Crystal, Space group, System, Functional, Remark, Result, experiment
ordered MgSnS0.5Se1.5, Pmm2, -, MACE-MPA-0 (machine-learned potential), without LO-TO splitting, ω_max(Γ) 219 cm⁻¹, -
RhO2F6, P-1, at 4 GPa, rVV10, -, length of lattice vector a 4.662 angstrom; lattice constant b 4.807 angstrom; unit-cell parameter c 4.869 angstrom; density 3.959 g/cm³; average nearest-neighbor distance ⟨dNN⟩ 1.721 angstrom; minimum distance from Rh to its nearest neighbors 1.870 angstrom, -
ordered AgIn0.5Ga0.5SeTe, C2, +2% biaxial strain in the (001) plane, DD-PBE0, -, calculated band gap Eg 0.78 eV, -
ZnNiBaF6, P312, -, MACE-MPA-0 (machine-learned potential), -, elastic stiffness coefficient c44 30.21 GPa; Poisson's ratio νH in the Hill approximation 0.322; longitudinal sound speed in the polycrystalline material 4.601 km s⁻¹; aggregate shear-wave velocity VS 2.360 km s⁻¹; elastic Debye temperature θD 311.8 K, -
La2CaSiO6, R-3, -, DFT-PBEsol, -, enthalpy of formation -3.24 eV per atom, -
MnPdLaGe2, F222, -, DFT-r2SCAN, -, average DOS within approximately ±0.4 eV of the Fermi level 0.354 states/eV per atom; degree of spin polarisation around EF 7.90 %; largest single-site spin moment (m_max) 3.981 Bohr magnetons, -
Sn2MgBeAs4, I-42m, -, DFT-PBEsol, without LO-TO splitting, ω_max(Γ) 506 cm⁻¹, -
La4Se3O4, Amm2, "-2.4% biaxial strain in the (010) plane, other dimensions held", DFT-PBEsol, doubtful, directionally averaged long-wavelength refractive index 3.454, -
LiNa2I3Br6, C2/m, -, DFT-HSE06, -, conduction-band effective mass 0.39 m₀, -
rock-salt PbSe, Fm-3m, -1% biaxial strain in the (110) plane, r2SCAN+rVV10, -, average volume per atom 28.6 Å^3/atom, "unstrained PbSe (Fm-3m): volume 28.67 Å³/atom (298 K, diffraction)"
ordered Ga0.75Al0.25P0.25As0.75, R3m, "+2.4% biaxial strain in the (11-20) plane, other dimensions held", DFT-HSE06, -, average nearest-neighbor distance ⟨dNN⟩ 2.455 angstrom; minimum distance from Ga to its nearest neighbors 2.413 angstrom; maximum first-shell Ga–neighbour separation r_max 2.513 angstrom, -
ScAgSiSe4, I-4, -, DFT-PBEsol, -, average volume per atom 24.8 Å^3/atom, -
LaSrAsS, R3m, -, r2SCAN+SOC, -, enthalpy of formation -2.10 eV per atom, -
InAl2BAs4, Amm2, -, DFT-PBEsol, -, G_VRH 39.87 GPa; polycrystalline Young's modulus (Hill) 100.9 GPa; Poisson's ratio νH in the Hill approximation 0.266; HV (empirical estimate) 6.021 GPa; longitudinal sound speed in the polycrystalline material 5.212 km s⁻¹; aggregate shear-wave velocity VS 2.944 km s⁻¹, -
AlTi2NbB, P4/mmm, on the lattice of HfTi2AlB, PET-MAD-S 1.6 (machine-learned potential), -, frequency of the lowest Γ-point optical mode (negative values denote imaginary frequencies) 165.2 cm⁻¹, -
KRbMg2Ag2Te4, C222, -, WC, doubtful: it includes the strain energy of another functional's geometry, ΔE_mix vs. I-4m2 RbMgAgTe2 and I-4m2 KMgAgTe2 0.564 meV atom⁻¹, -
RbLi2PSe4, I-42m, -, DFT-r2SCAN, -, enthalpy of formation -0.96 eV per atom, -
TaTl2CsO4, Cm, -, DFT-PBEsol, -, enthalpy of formation -1.83 eV per atom, -
Li2Cu3Ni3, Fmmm, -, TM, -, average volume per atom 10.8 Å^3/atom, -
PtLi2K2O4, C2/m, "+1% uniaxial strain along [001], other dimensions held", MACE-MPA-0 (machine-learned potential), -, frequency of the lowest Γ-point optical mode (negative values denote imaginary frequencies) 67.34 cm⁻¹, -
In2GaAsP2, I-4m2, -, PBE0, doubtful: the cell isn't fully relaxed, calculated band gap Eg 1.82 eV, -
RuWTaTi, P4mm, -, MACE-MPA-0 (machine-learned potential), -, average volume per atom 16.0 Å^3/atom, -
AsVO4, I4_1/amd, -, DFT-r2SCAN, -, conduction-band effective mass 0.74 m₀, -
IrCa2Si, Amm2, -, DFT-PBEsol, -, average volume per atom 23.5 Å^3/atom, -
Al2GaSb3, C222_1, -, SCAN, doubtful: it includes the strain energy of another functional's geometry, enthalpy of formation -0.19 eV per atom, -
Cu2O3, Fdd2, -, DFT-r2SCAN, -, average volume per atom 9.8 Å^3/atom, -
NaKTeBr6, P312, +1% uniaxial strain along [11-20], DFT-PBEsol, without LO-TO splitting, ω_max(Γ) 198 cm⁻¹, -
Rh2BaP2, I4/mmm, -, PET-OMAD-S (machine-learned potential), -, K0 87 GPa, -
fluorite-type SrF2, -, -, DFT-HSE06, -, average volume per atom 16.4 Å^3/atom, volume 15.54 Å³/atom (diffraction)
PtV, P4/mmm, +1% uniaxial strain along [001], DFT-PBEsol, without LO-TO splitting, ω_max(Γ) 224 cm⁻¹, -
ordered Cd0.5Zn0.5Se0.25Te0.75, P-4m2, -, MACE-MPA-0 (machine-learned potential), -, G_VRH 16.07 GPa; polycrystalline Young's modulus (Hill) 42.77 GPa; elastic stiffness coefficient c11 68.13 GPa; elastic stiffness coefficient c12 20.69 GPa; elastic stiffness coefficient c13 36.19 GPa; elastic stiffness coefficient c33 57.56 GPa, -
Pt5Rh, Cmmm, -3% biaxial strain in the (010) plane, DFT-HSE06, -, calculated band gap Eg 0.00 eV, -